Calculated properties

r2SCAN gives Rh substituting for Nb in palmierite-type Ba3Nb2O8 (R-3m) (1 in 4) (remark: doubtful) a theoretical widest gap near the Fermi level of 1.735 eV.
v2-sregTM gives As at the Si position (AsSi) (site 3 of 4) in Ge5Si2 (Cm) (1 of 12 replaced) a theoretical widest gap near the Fermi level of 0.271 eV and a theoretical gap between filled and empty levels of 0.000 eV.
HSE06 gives a neutral missing Pb atom (VPb) (site 1 of 3) in PbSiO3 (P2/c) (60-atom simulation cell) a theoretical widest gap near the Fermi level of 2.990 eV and a theoretical gap between filled and empty levels of 1.118 eV.
HSE06+D3(BJ) predicts that I at the Te position (ITe) (next to 2 Mo and 1 W) in WMo3Se5Te3 (P1) (1 of 6 replaced) has a theoretical widest gap near the Fermi level of 0.548 eV and a theoretical gap between filled and empty levels of 0.000 eV.
HSE06 gives Zn substituting for Al in SrAl2S4 (Cccm) (1 in 12) a theoretical widest gap near the Fermi level of 4.581 eV and a theoretical gap between filled and empty levels of 0.000 eV.
LC-ωPBE predicts that Mg3Zn5S5Se3 (P3m1) has a theoretical widest gap near the Fermi level of 7.327 eV and a theoretical gap between filled and empty levels of 7.327 eV.
revTPSS gives C substituting for N (site 2 of 7) in Al3B4N7 (R3m) (4.76% C) a theoretical widest gap near the Fermi level of 2.300 eV and a theoretical gap between filled and empty levels of 0.084 eV.
TM predicts that Cu at the Ca position (CuCa) in ordered Sr0.8Ca0.2O (I4/m) (1 of 4 replaced) has a theoretical widest gap near the Fermi level of 1.773 eV and a theoretical gap between filled and empty levels of 1.031 eV.
HSE12s+SOC gives Zn substituting for Cd (3-fold site) in KCd4P3 (R-3m) (1 in 16) a theoretical widest gap near the Fermi level of 0.742 eV and a theoretical gap between filled and empty levels of 0.742 eV.
MS-B86bl predicts that Ga at the Ge position (GaGe) (site 2 of 2) in BeZnGe2N4 (I-4) (1 of 10 replaced) has a theoretical widest gap near the Fermi level of 2.588 eV and a theoretical gap between filled and empty levels of 0.000 eV.
r2SCAN gives Ge substituting for Ta in NaBa3TaO6 (R-3c) (1 in 4) a theoretical widest gap near the Fermi level of 3.723 eV and a theoretical gap between filled and empty levels of 0.000 eV.
r2SCAN+D3(BJ) gives Se at the N position (SeN) in AgNCO (P21/m) (1 of 12 replaced) a theoretical widest gap near the Fermi level of 2.248 eV and a theoretical gap between filled and empty levels of 0.575 eV.
WC gives FrK2F3 (P-3m1) a theoretical widest gap near the Fermi level of 5.149 eV and a theoretical gap between filled and empty levels of 5.149 eV.
When undoped InSe (P63/mmc) is measured, the band gap is 1.34 eV (12 K, photoluminescence). DD-r2SCANH predicts that Sc at the In position (ScIn) in β-InSe (1 of 16 replaced) has a theoretical widest gap near the Fermi level of 1.607 eV and a theoretical gap between filled and empty levels of 1.607 eV.
In the lab, undoped Ag2CdSiS4 (Pmn21) shows a band gap of 2.56 eV (powder, diffuse reflectance). HSE06 gives Cu at the Cd position (CuCd) in wurtz-stannite Ag2CdSiS4 (1 of 4 replaced) a theoretical widest gap near the Fermi level of 2.017 eV, a theoretical gap between filled and empty levels of 0.000 eV, a net spin moment of the cell of 1 μB and a largest spin moment on one atom of 0.370 μB.
PBEsol gives As substituting for Se (site 4 of 5) in Cd8Se7Te (Pm) (1 in 14) a theoretical widest gap near the Fermi level of 0.226 eV and a theoretical gap between filled and empty levels of 0.000 eV.